DFT results

A film with its surfaces parallel to the (0001) planes of Co (approximately 10 Å thick, with Ir on the outermost Co sites) was studied in DFT-PBEsol, where its density of states within about 0.2 eV of the Fermi level equals 1.116 states/eV per atom, its spin polarisation near the Fermi level equals -13.00 % and its largest spin moment on one atom equals 1.651 μB.
A tantalum substitutional on germanium (TaGe) in hexagonal Ni2Ge (space group P63/mmc, hexagonal) (sublattice concentration 1/12) was studied in DFT-r2SCAN, where its lattice constant a equals 4.005 Å, its lattice constant c equals 5.026 Å, its mean distance from the doped site to its 11 nearest neighbours equals 2.544 Å and its change in volume per atom equals 1.127 %.
Within DFT-r2SCAN, a zinc substitutional on aluminum (ZnAl) (next to 6 Al, 2 Cu and 4 W) in orthorhombic W2RuCuAl4 (space group Pmm2, orthorhombic) (sublattice concentration 1/16) (remark: doubtful: the cells may differ in a second way, such as a distortion that only some of them made, so their differences needn't come from the stated change) is found to have a mean distance from the doped site to its 12 nearest neighbours of 2.738 Å and a change in volume per atom of 0.101 %.
Within DFT (LDA), monoclinic AgNiO2 (space group C2/c, monoclinic) is found to have a density of states within about 0.2 eV of the Fermi level of 0.463 states/eV per atom, a spin polarisation near the Fermi level of 21.80 % and a largest spin moment on one atom of 0.492 μB. Measurements on AgNiO2 (2H hexagonal, charge-ordered sqrt3 x sqrt3 cell, P6322) find an ordered moment of 1.522 μB (for Ni, 4 K, neutron powder diffraction).